Computed values

HSE12 run on LiO (No. 189) finished: theoretical minimum vertical band gap = 5.853 eV [lab value: LiO (P63/mmc): optical gap 3.0 eV (powder, 295 K, UV/Vis diffuse reflectance)]
HSE12s run on Mg₂Sc₂Cu₃Zn (No. 115) finished: volume per atom = 17.0 Å³/atom